Simulation summary

We ran rev-vdW-DF2 on tetragonal C2TiZr (space group P4/mmm, #123) and found that its mean atomic volume is 12 Å³ per atom.
When KLaSi4 (space group Pmmm) (+3% biaxial strain in the (100) plane) is calculated with PBE, the mean atomic volume is 24 Å³ per atom.
When chalcopyrite MgSiN2 (space group I-42d) is calculated with PBEsol, the mean atomic volume is 11 Å³ per atom.
When orthorhombic hafnium oxide (HfO2) (space group Pca2_1, #29) (under uniaxial strain of -1.6% in the [010] direction) is calculated with vdW-DF, the mean atomic volume is 12 Å³ per atom. Experimentally, unstrained HfO2 (P21/c) has a volume of 11.53 Å³/atom (diffraction).
We ran PET-OMat-S (machine-learned potential) on cubic double perovskite CoLa2MnO6 (space group Fm-3m, #225) and found that its mean atomic volume is 12 Å³ per atom.
We ran r2SCAN on rhombohedral CGeSi6 (space group R3, #146) ((0001) in-plane biaxial strain of -1%) and found that its mean atomic volume is 16 Å³ per atom.
When cubic vanadium nitride is calculated with rSCAN, the mean atomic volume is 9 Å³ per atom. Experimentally, it has a volume of 8.79 Å³/atom (diffraction).
We ran optB86b-vdW on monoclinic CHfNZr (space group P2/m, #10) (under uniaxial strain of -1.5% in the [001] direction) and found that its mean atomic volume is 12 Å³ per atom.
We ran PET-MAD-S 1.6 (machine-learned potential) on cubic KLaNbO6Ti (space group F-43m, #216) and found that its mean atomic volume is 12 Å³ per atom.
When trigonal CoNi7Si4 (space group P-3m1, #164) (pressurized to 15 GPa) is calculated with MACE-MPA-0 (machine-learned potential), the mean atomic volume is 10 Å³ per atom.
We ran r2SCAN on orthorhombic calcium carbonate (CaCO3) (space group Pnma, #62) ((001) in-plane biaxial strain of -1.6%) and found that its mean atomic volume is 12 Å³ per atom. Measurements on unstrained CaCO3 (Pnma) find a volume of 11.35 Å³/atom (diffraction).
We ran PBEsol on CaCdZnSb2 (space group P3m1) and found that its mean atomic volume is 26 Å³ per atom.
We ran PET-MAD-S 1.6 (machine-learned potential) on monoclinic silver aluminum telluride (AgAlTe2) (space group Pm, #6) and found that its mean atomic volume is 28 Å³ per atom. When AgAlTe2 (I-42d) is measured, the volume is 29.31 Å³/atom (diffraction).
We ran SevenNet-l3i5+D3(BJ) (machine-learned potential) on NaLaSn2O6 (space group I-42m) and found that its mean atomic volume is 13 Å³ per atom.
When B2 CoFe (space group Pm-3m, #221) (pressurized to 12 GPa) is calculated with MEAM (force field), the mean atomic volume is 11 Å³ per atom. When CoFe (Pm-3m) at ambient pressure is measured, the volume is 11.66 Å³/atom (diffraction).
When WMoN2 (space group P3m1) is calculated with PBEsol, the mean atomic volume is 10 Å³ per atom.
We ran r2SCAN on cubic tantalum (Ta) (space group Im-3m, #229) (pressurized to 20 GPa) and found that its mean atomic volume is 17 Å³ per atom. Measurements on Ta (Im-3m) at ambient pressure find a volume of 18.01 Å³/atom (diffraction).
We ran r2SCAN on orthorhombic Ba3O9SnTi2 (space group Cmmm, #65) and found that its mean atomic volume is 13 Å³ per atom.
When monoclinic CoFe2Ni (space group P2/m, #10) (under uniaxial strain of +2% in the [010] direction) is calculated with PET-OMat-S (machine-learned potential), the mean atomic volume is 11 Å³ per atom.
When trigonal Te (space group P3121) (+0.8% biaxial strain in the (0001) plane) is calculated with PBE+D3, the mean atomic volume is 34 Å³ per atom. When unstrained Te (P3121) is measured, the volume is 34.00 Å³/atom (diffraction).
When orthorhombic GeHfO6Ta (space group Imm2, #44) (pressurized to 10 GPa) is calculated with r2SCAN, the mean atomic volume is 10 Å³ per atom.
We ran r2SCAN on Li2CaSiO4 (space group I-42m) and found that its mean atomic volume is 10 Å³ per atom. In experiments on it, the volume is 10.33 Å³/atom (diffraction).
When InGaAl2N4 (space group I-4) is calculated with PBE, the mean atomic volume is 12 Å³ per atom.
When PbZnSe2 (space group R-3m) is calculated with PBEsol, the mean atomic volume is 23 Å³ per atom.
When monoclinic zinc metavanadate (ZnV2O6) (space group C2, #5) (pressurized to 5 GPa) is calculated with r2SCAN, the mean atomic volume is 10 Å³ per atom. As measured, ZnV2O6 (C2) at ambient pressure has a volume of 11.07 Å³/atom (diffraction).
We ran PBEsol+D3 on trigonal MgO2Zn (space group P3m1, #156) and found that its mean atomic volume is 9 Å³ per atom.
When WC-type molybdenum mononitride is calculated with PBEsol, the mean atomic volume is 10 Å³ per atom. Experimentally, MoN (P63mc) has a volume of 10.01 Å³/atom (diffraction).
We ran PBE+U on monoclinic Ag6O7V2 (space group P2/c, #13) and found that its mean atomic volume is 16 Å³ per atom.
We ran PET-OMAD-S (machine-learned potential) on triclinic I5La3Si (space group P-1, #2) and found that its mean atomic volume is 39 Å³ per atom.
We ran PET-OMAD-S (machine-learned potential) on trigonal HfN3NbZr (space group P-3m1, #164) and found that its mean atomic volume is 11 Å³ per atom.
We ran PBEsol on tetragonal MoN2Ti (space group P4/mmm, #123) and found that its mean atomic volume is 10 Å³ per atom.
We ran PBE on tetragonal O6Pb2RuZr (space group P4mm, #99) and found that its mean atomic volume is 14 Å³ per atom.